Q: What does rVV10 give for C7H4BrNS in P21 (at a pressure of 3 GPa)?
A: The atomic volume is 11 A^3/atom.

Task: estimate the PET-OMat-S (machine-learned potential) result for Zr2Co2Ag in Immm.
Answer: atomic volume 17 A^3/atom

Q: What does PBEsol give for Nb5WCo4 in P4/mmm (uniaxial strain ε = -0.75% along [001])?
A: The atomic volume is 14 A^3/atom.

Q: What does PBEsol give for Hf6Sn2As in P-62m?
A: The atomic volume is 20 A^3/atom.

Task: estimate the EAM (force field) result for TaCoNi2 in Amm2 ((001)-plane biaxial strain: -1.5%).
Answer: atomic volume 12 A^3/atom

Q: What does LDA give for fcc silver?
A: The atomic volume is 16 A^3/atom.
When it is measured, the volume is 17.05 Å³/atom (293 K, diffraction).

Task: estimate the PBEsol result for NaAlSiTe4 in I-4.
Answer: atomic volume 34 A^3/atom

Task: estimate the PET-OMAD-S (machine-learned potential) result for Cd3Be2STe4 in Cm.
Answer: atomic volume 27 A^3/atom

Q: What does PBEsol give for CsKCu2C4 in P4/mmm ((001)-plane biaxial strain: +1%)?
A: The atomic volume is 26 A^3/atom.

Q: What does HSE06 give for ZrAu4 in I4/m ((001)-plane biaxial strain: +2%)?
A: The atomic volume is 18 A^3/atom.

Task: estimate the PBEsol result for Ti6Al3C2N in P6322 ((0001)-plane biaxial strain: -0.75%).
Answer: atomic volume 13 A^3/atom

Task: estimate the PET-OMat-S (machine-learned potential) result for PbMn2Cl6 in P-31m.
Answer: atomic volume 26 A^3/atom